When Hf5Bi4 (I4/m, tetragonal) (+1.6% biaxial strain in the (001) plane) is calculated with DFT-HSE06, the calculated band gap is 0.00 eV.

When BiS2 (C2/m) (-1.6% uniaxial strain along [001]) is calculated with evGW0@r2SCAN, the calculated band gap is 1.53 eV. As measured, unstrained BiS2 (C2/m) has an optical gap of 1.1 eV (at an unstated temperature, by UV-Vis-NIR spectroscopy).

We ran DFT-HSE06 on NiAlCl6 (C2/m) (+4.5% biaxial strain in the (100) plane) and found that its calculated band gap is 0.82 eV.

We ran evGW0@r2SCAN on Ba2SnO2S2 (P21/m, monoclinic) and found that its calculated band gap is 4.13 eV.

When CaF2 (Fm-3m, cubic) (+3% biaxial strain in the (110) plane) is calculated with DFT-HSE06, the calculated band gap is 9.07 eV. Measurements on unstrained CaF2 (Fm-3m) find a band gap of 11.8 eV.

We ran DFT-HSE06 on GeSb6S10 (R-3m, rhombohedral) (-1.5% biaxial strain in the (0001) plane) and found that its calculated band gap is 0.80 eV.

When CdLa2MnO6 (R-3) is calculated with DFT-PBEsol, the calculated band gap is 1.83 eV.

When HfSnS3Se (Cm) (-1.6% uniaxial strain along [010]) is calculated with rev-vdW-DF2, the calculated band gap is 0.00 eV.